Simulation summary

| formula | space group | case | method | remark | result | measured |
|---|---|---|---|---|---|---|
| Cd5S2SeTe2 | R3m, No. 160 | [0001] axis strained uniaxially by -2.25% | Stillinger-Weber (force field) | - | lowest optical phonon frequency at Γ (imaginary shown as negative) 36.45 1/cm | - |
| LiNbO3-type lithium tantalate | - | - | DFT (PBE) | - | average volume per atom 10.9 Å³/atom | volume 10.57 Å³/atom (293 K, diffraction) |
| C (carbon) | R-3m, No. 166 | [11-20] axis strained uniaxially by -0.5% | DFT-LDA | - | total energy per atom referenced to zero strain 0.695 meV atom⁻¹; uniaxial normal stress (compression negative) -5.207 GPa | - |
| SnCdSTe | R3m, No. 160 | - | LAK | doubtful: the gap is so narrow that the bands may be crossed or inverted | computed smallest direct gap 1.120 eV | - |